Simulation summary

DFT-PBEsol run on delafossite AgAlO2 in R-3m, rhombohedral finished: ΔEf = -2.02 eV per atom
r²SCAN+rVV10 run on Ca3Tl3SeS2Cl3 in Cm, monoclinic, [100] axis strained uniaxially by -1% finished: theoretical bandgap energy = 2.80 eV
DFT-r2SCAN run on CaCdYZn in P4mm, tetragonal finished: ΔEf = -0.36 eV per atom
DFT-r2SCAN run on ordered LiI0.5Br0.5 in I-42d, tetragonal finished: directional harmonic mean hole mass ⟨1/mh*⟩⁻¹ = 1.470 m_e, highest Γ-point phonon frequency of the simulation cell = 354.3 cm^-1
DFT-r2SCAN run on Fr2K2BrCl3 in Pm, monoclinic finished: cell volume per atom = 39.3 Å³/atom
DFT-PBEsol run on TiRhP in F-43m, cubic finished: compression modulus = 189 GPa
DFT-PBEsol run on Sr2Cu2Ag in Immm finished: intrinsic resistivity at 300 K = 24.2 uOhm cm
r²SCAN+D3(BJ) run on SiH in R-3m, rhombohedral finished: cell volume per atom = 15.7 Å³/atom; vs measured: SiH (P-3m1): volume 17.15 Å³/atom (diffraction)
DFT-PBEsol run on HfTiN2S in I4mm finished: cell volume per atom = 18.0 Å³/atom
r²SCAN-L run on Ta2Ti2GeSi in P4mm, tetragonal finished: ΔEf = -0.46 eV per atom
MACE-MPA-0 (machine-learned potential) run on rutile MoO2 in P42/mnm (remark: without LO-TO splitting) finished: top zone-centre optical mode = 601 cm^-1; vs measured: MoO2 (monoclinic, P21/c): highest zone-centre phonon 740 cm⁻¹ (film, Raman spectroscopy)
DFT-PBEsol run on BaTl2As2 in R-3m, rhombohedral finished: compression modulus = 40 GPa
WC run on ZrGe in Pnma (remark: doubtful: it includes the strain energy of another functional's geometry) finished: ΔEf = -0.89 eV per atom
DFT-HSE06 run on Ga4P2AsSb in P3m1 finished: theoretical bandgap energy = 0.32 eV
DFT-PBEsol run on InSbTe3 in P21/m, monoclinic (remark: without LO-TO splitting) finished: top zone-centre optical mode = 173 cm^-1
DFT-r2SCAN run on Cs2SrPb2Se4 in C2/m, monoclinic, -1.5% equibiaxial strain in (001), other strain components zero finished: static dielectric constant ε0 = 10.8